PET-OMAD-S (machine-learned potential) predicts that fcc Au has a Poisson's ratio (Voigt–Reuss–Hill average) of 0.447, a polycrystalline longitudinal sound velocity of 3.089 km/s, a shear sound speed (polycrystalline) of 0.954 km/s and a Debye temperature from elastic constants of 126.0 K. Measurements on it find a Poisson's ratio of 0.44 (annealed), a longitudinal speed of sound of 3240 m/s (293 K, hard drawn), a transverse speed of sound of 1190 m/s (fcc) and a Debye temperature of 164 K (calorimetric, from T-cubed law below 20 K).
PBEsol gives rock-salt MgO a density of 3.588 g/cm³, an average nearest-neighbor distance of 2.105 Å, a lattice parameter along the a axis of 4.210 Å and a mean distance d_avg of the 6 nearest atoms from the Mg site of 2.105 Å. In the lab, it shows a density of 3.58 g/cm³ (periclase, 298 K) and a = 4.2 Å (periclase, fully sintered).
PET-MAD-S 1.6 (machine-learned potential) predicts that fluorite-type AuIn2 (+1% (111) biaxial strain) has a lowest zone-centre optic mode frequency (negative when imaginary) of 105.1 cm⁻¹.
PET-OMAD-S (machine-learned potential) predicts that zinc-blende InSb has a Poisson's ratio (Voigt–Reuss–Hill average) of 0.293, a polycrystalline longitudinal sound velocity of 3.749 km/s, a shear sound speed (polycrystalline) of 2.028 km/s and a Debye temperature from elastic constants of 206.8 K. Experiment gives it a Poisson's ratio of 0.298 (isotropic average of measured elastic constants), a longitudinal speed of sound of 3.59 km/s (293 K), a transverse speed of sound of 1.91 km/s (293 K) and a Debye temperature of 200 K (calorimetric, limit at 0 K).
PBEsol gives TiNbC2 (P4/mmm, tetragonal) a basal-plane ρe-ph at 300 K of 16.51 micro-ohm cm, a phonon-induced electrical resistivity in the c direction at 300 K of 15.00 micro-ohm cm, an EPC constant λ of 0.521 and a 300 K electron mean free path of 6.367 nm.
r2SCAN predicts that BeMoO4 (F-43m, cubic) has a formation energy from the elements of -2.40 eV per atom.
SevenNet-l3i5 (machine-learned potential) gives ZrSiC2 (R3m, rhombohedral) (uniaxial strain ε = +2.25% along [0001]) an average volume per atom of 14.1 Å³ per atom.
PBEsol gives CsCl-type RhIn (Pm-3m, cubic) a density of states N(E) averaged over approximately EF ± 0.2 eV of 0.556 states/eV per atom, an average vF of 3.860 10⁵ m/s, a direction-averaged ωp of 4.986 eV and a bulk resistivity × MFP, directional mean of 11.93 10⁻¹⁶ Ω m².
PBEsol gives PbCN2 (R-3m, rhombohedral) (remark: without LO-TO splitting) a top zone-centre optical mode of 1927 cm⁻¹.
PBEsol predicts that VMo3N4 (P-6m2) has an intrinsic resistivity at 300 K of 27.1 micro-ohm cm.
PBEsol gives hcp La (P63/mmc) (at 8 GPa) (remark: doubtful) a density of states N(E) averaged over approximately EF ± 0.2 eV of 1.397 states/eV per atom.
PBEsol predicts that zinc-blende MgS has an average volume per atom of 22.5 Å³ per atom. As measured, MgS (Fm-3m) has a volume of 17.61 Å³/atom (diffraction).
PBEsol predicts that InAl2PAs2 (P3m1) (-2.25% uniaxial strain along [1-100]) has a ⟨ε⊥⟩ of 0.620 %.
PBEsol gives rutile RuO2 (external pressure of 1.5 GPa) a c-axis resistivity scaling figure of merit (ρ0λ) of 11.24 10⁻¹⁶ Ω m².
PET-OMAD-S (machine-learned potential) gives A15 Mo3Si (Pm-3n) a polycrystalline longitudinal sound velocity of 6.860 km/s, a shear sound speed (polycrystalline) of 3.868 km/s and a Debye temperature from elastic constants of 527.2 K. When it is measured, the Debye temperature is 560 K (polycrystal, calorimetric, low-temperature specific heat).
r2SCAN predicts that rhombohedral GeTe (+1.5% (0001) biaxial strain) has an E_strain of 3.427 meV/atom and a half-trace of the in-plane stress tensor (compression negative) of 1.367 GPa.